WAl3 (space group I4/mmm) by SevenNet-l3i5 (machine-learned potential) → atomic volume 15 A^3/atom
LaTiO$_{3}$ (lanthanum titanium trioxide) (space group R-3c, no. 167), at 2 GPa by GGA-PBE → atomic volume 12 A^3/atom [observed: LaTiO3 (Pm-3m) at ambient pressure: volume 12.05 Å³/atom (diffraction)]
CoFeNi (space group Imm2, no. 44), +3% biaxial strain in the (001) plane by MACE-MPA-0 (machine-learned potential) → atomic volume 12 A^3/atom
AgCs$_{6}$CuO$_{2}$ (space group P-6m2, no. 187), -0.5% biaxial strain in the (0001) plane by GGA-PBEsol → atomic volume 38 A^3/atom